DFT results

## cubic MgO$_2$
revTPSS results
calculated direct gap E$_g$,dir: 4.196 eV
experiment: MgO2 (Pa-3): optical gap 4.41 eV (nanostructure, UV-Vis absorption)

## orthorhombic PdSi (Pmmn), P = 1.5 GPa
DFT (PBE) results
density of electronic states g(E) within roughly 0.2 eV on either side of the Fermi level: 0.244 states/eV per atom
average band velocity magnitude at E$_F$: 7.341 10⁵ m/s

## hexagonal HfRhGe (P-62m), uniaxially strained by +2% along [0001]
revTPSS results
density of electronic states g(E) within roughly 0.2 eV on either side of the Fermi level: 0.588 states/eV per atom

## tetragonal Ba$_3$TiO$_5$ (I4/mcm), biaxially strained by +1% in the (110) plane, cell otherwise fixed
rigid-ion Morse (force field) results
E$_{strain}$: 1.534 meV/atom
average in-plane stress (tensile positive): 1.325 GPa

## Zn4S3Se (P3m1), at 1.5 GPa
HSE06@PBE results
calculated energy band gap: 2.82 eV

## BiNb2Ge2Sb (P4mm), +1.6% biaxial strain in the (100) plane, other dimensions held
DFT (PBEsol) results
density of electronic states g(E) within roughly 0.2 eV on either side of the Fermi level: 0.309 states/eV per atom
E$_{strain}$: 8.394 meV/atom
average in-plane stress (tensile positive): 4.356 GPa

## 1T-SnSe$_2$, +1.8% shear, axes [1-100] and [0001]
TASK results
remark: doubtful
effective mass of electrons: 0.37 mₑ
experiment: unstrained SnSe2 (trigonal, P-3m1): electron mass 2.9 m_e (density-of-states)

## rhombohedral BaPbH$_6$ (R-3m)
DFT (PBEsol) results
cell length a: 7.219 Å
lattice constant c: 6.942 Å
mass density: 5.574 g/cm^3
average nearest-neighbor distance ⟨d$_{NN}$⟩: 2.042 Å
minimum first-shell distance around Ba: 2.652 Å
longest center-to-vertex distance in the Ba coordination polyhedron: 2.704 Å